Simulation summary

| Crystal | Symmetry | Case | Method | Remark | Result | experimental value |
|---|---|---|---|---|---|---|
| PbGaMg4 | #166 | - | MACE-MPA-0 (machine-learned potential) | - | atomic volume 25.0 Å3/atom | - |
| Al7N2P5 | I-4m2 | on the lattice of Ga7N2P5 | LAK | - | conduction-band effective mass 0.30 m_0 | - |
| Sc2Se3 | Fddd | +3% uniaxial strain along [001], other dimensions held | DFT (LDA) | doubtful | conduction-band effective mass 0.44 m_0 | - |
| Ba2ZnBi2 | Ibam | - | MACE-MPA-0 (machine-learned potential) | - | atomic volume 38.6 Å3/atom | volume = 36.96 Å³/atom (200 K, diffraction) |
| CrCs2OBr5 | #107 | - | BEEF-vdW | - | magnetization M 0.11 Bohr magnetons per atom | - |
| Mn2LaSiN | #63 | [100] axis strained uniaxially by +1.5% | DFT-PBEsol | - | magnetization M 0.00 Bohr magnetons per atom | - |
| Ba2TiNbO6 | P4/mmm | - | MACE-MPA-0 (machine-learned potential) | - | atomic volume 13.8 Å3/atom | - |
| FeCaSrGeO6 | #131 | - | DFT-HSE06 | - | magnetization M 0.40 Bohr magnetons per atom | - |